We ran DFT-r2SCAN on lead cadmium telluride (Pb6CdTe7) (I4/mmm, No. 139) and found that its lowest zone-center optical phonon frequency (negative if imaginary) is -51.37 cm-1.
We ran DFT-PBEsol on MgLaNO (Pmc21, No. 26) and found that its lowest zone-center optical phonon frequency (negative if imaginary) is 87.65 cm-1.
We ran DFT-PBEsol on ZnCdGeSe4 (I-4, No. 82) (remark: without LO-TO splitting) and found that its highest optical phonon frequency at Γ is 275 cm-1.
When disilicon carbide (I-4m2, No. 119) is calculated with HSE03+SOC, the computed electronic band gap is 0.00 eV.
We ran DFT-r2SCAN on Ga2Al (P4/mmm) (remark: doubtful) and found that its density of states within about 0.2 eV of the Fermi energy is 0.374 states/eV per atom.
We ran DFT-r2SCAN on potassium lead selenide (K2Pb2Se3) (C2/m, No. 12) and found that its cell volume per atom is 37.5 A^3/atom.
When the Ti-Au-Ag-Al compound Ti2AuAgAl2 (P-6m2, No. 187) is calculated with DFT-r2SCAN, the E_f is -0.35 eV/atom.
We ran GFN1-xTB (tight binding) on Al3Ga2NPAs3 (Cm) and found that its G_Hill is 32.94 GPa, its VRH-averaged elastic modulus E is 84.81 GPa, its highest Γ-point phonon frequency of the simulation cell is 484.4 cm-1, its enthalpy of mixing ΔH_mix from the Cm end members Ga5NPAs3 and Al5NPAs3 is -15.84 meV/atom, its ν_VRH is 0.287 and its Vickers hardness HV from an empirical formula is 4.974 GPa.
When ruthenium aluminum chloride (RuAlCl6) (R-3m, No. 166) (-2% [0001] uniaxial strain) is calculated with DFT-r2SCAN (remark: not the ground state), the largest on-site spin moment is 0.748 Bohr magnetons.
We ran PBEsol+SOC on SbRh3 (Pm-3m, No. 221) (+2.4% equibiaxial strain in (001)) and found that its cell volume per atom is 15.2 A^3/atom.
When In2SSe2 (Cm) is calculated with DFT-PBEsol (remark: doubtful: the gap is so narrow that the bands may be crossed or inverted), the computed Eg (direct) is 0.195 eV.
When vanadium hafnium molybdenum carbide (VHfMoC3) (P-3m1, No. 164) is calculated with PET-OMAD-S (machine-learned potential), the second-order elastic constant C44 is 191.4 GPa, the ν_VRH is 0.260, the longitudinal sound speed in the polycrystalline material is 7.164 km/s, the polycrystalline shear wave velocity is 4.081 km/s and the ΘD (elastic) is 620.8 K.
When scandium indium aluminum nitride (Sc2InAl2N5) (R-3m, No. 166) (-2.4% equibiaxial strain in (0001)) is calculated with DFT-r2SCAN, the lowest zone-center optical phonon frequency (negative if imaginary) is 106.6 cm-1, the Tr(κL)/3 at 300 K is 17.41 W/(m K), the in-plane (⊥ c) lattice thermal conductivity at 300 K is 21.48 W/(m K), the lattice thermal conductivity parallel to c (300 K) is 9.260 W/(m K) and the lattice thermal conductivity (κxx + κyy + κzz)/3 at 300 K with one isotope per element is 17.42 W/(m K).
We ran optB86b-vdW on CdMgSn (P4/nmm) (on the lattice of CdMnSn) and found that its computed electronic band gap is 0.00 eV.
We ran DFT-r2SCAN on the Ti-Ta-Co compound Ti4TaCo3 (P4/mmm, No. 123) (+1.6% [110] uniaxial strain) and found that its mean lateral strain ε_lat is -0.581 %.
We ran HISS on the Ba-Ni-Zn-Al compound BaNiZnAl2 (I4mm, No. 107) (remark: without LO-TO splitting) and found that its highest optical phonon frequency at Γ is 278 cm-1.
We ran MACE-MPA-0 (machine-learned potential) on magnesium copper phosphide (Mg2Cu3P) (R-3m, No. 166) (at the lattice parameters of Mg2Cu3As) (remark: without LO-TO splitting) and found that its highest optical phonon frequency at Γ is 255 cm-1.
We ran vdW-DF3-opt1 on Li7O2Cl3 (I4/mmm, No. 139) (remark: doubtful) and found that its reciprocal of the direction-averaged inverse hole effective mass is 1.593 m_e.
When Hf2ZrTe5Se (Cm, No. 8) is calculated with r2SCAN+D3(BJ), the average distance from Te to its 3 nearest neighbors is 2.888 Å.
When calcium lanthanum nitride (CaLaN4) (C2, No. 5) is calculated with PET-OMAD-S (machine-learned potential), the lowest zone-center optical phonon frequency (negative if imaginary) is 116.7 cm-1.
We ran DFT-r2SCAN on Y4Sb3As (Pm-3m) and found that its cell volume per atom is 28.7 A^3/atom.
When the Nb-Co-Ga compound NbCoGa2 (P4/mmm, No. 123) (-1% [100] uniaxial strain) is calculated with HSE12s (remark: doubtful), the cell volume per atom is 14.9 A^3/atom.
We ran DFT-r2SCAN on rhombohedral potassium niobate (+2% equibiaxial strain in (0001)) and found that its out-of-plane strain ε⊥ for the (0001) orientation is -0.921 %.
When tantalum platinum nitride (Ta3PtN) (Pmmm, No. 47) is calculated with MACE-MPA-0 (machine-learned potential), the cell volume per atom is 14.9 A^3/atom.
When the Nb-Pd-Zn compound NbPd6Zn (P4/mmm, No. 123) is calculated with DFT-PBEsol, the density of states within about 0.2 eV of the Fermi energy is 0.473 states/eV per atom, the G_Hill is 81.71 GPa, the VRH-averaged elastic modulus E is 215.8 GPa, the second-order elastic constant C11 is 274.8 GPa, the second-order elastic constant C12 is 165.7 GPa and the second-order elastic constant C13 is 166.4 GPa.
When the Zr-Ru-In compound Zr6RuIn2 (P-62m, No. 189) is calculated with DFT-HSE06, the E_f is -0.37 eV/atom.
When the Hf-Zn-Cd compound Hf10ZnCd (I4/mmm, No. 139) is calculated with PET-OMat-S (machine-learned potential), the polycrystalline shear wave velocity is 1.819 km/s and the ΘD (elastic) is 217.3 K.
When ErPtSb (F-43m) is calculated with DFT (LDA), the net magnetic moment μ is 0.94 μB per atom.
We ran DFT (LDA) on Al3PAs2 (I-4m2, No. 119) and found that its computed electronic band gap is 1.31 eV.
We ran DFT-r2SCAN on calcium cobalt carbide (Ca3CoC4) (C2/m, No. 12) (ε_biax = +1% in the (100) plane, all other strains zero) and found that its lowest zone-center optical phonon frequency (negative if imaginary) is 73.81 cm-1.
Experimentally, PtSe2 (P-3m1) has a volume of 20.18 Å³/atom (diffraction). We ran DFT-r2SCAN on platinum diselenide (Pnnm, No. 58) and found that its cell volume per atom is 21.0 A^3/atom.
When the Ti-Nb-Al compound TiNb2Al9 (Fmmm, No. 69) is calculated with optPBE-vdW, the cell volume per atom is 16.1 A^3/atom.